Simulation summary

Calculations on hcp Ru (P63/mmc) (+1.6% biaxial strain in the (0001) plane, other dimensions held) with r2SCAN meta-GGA yield a lowest zone-center optical phonon frequency (negative if imaginary) of 193.1 cm-1.

Calculations on purple plague (AuAl₂) (Fm3̄m, #225) (uniaxial strain ∥ [110]: -1%) with TM yield a mean atomic volume of 17.8 Å3/atom. Experimentally, unstrained AuAl2 (Fm-3m) has a volume of 18.00 Å³/atom (diffraction).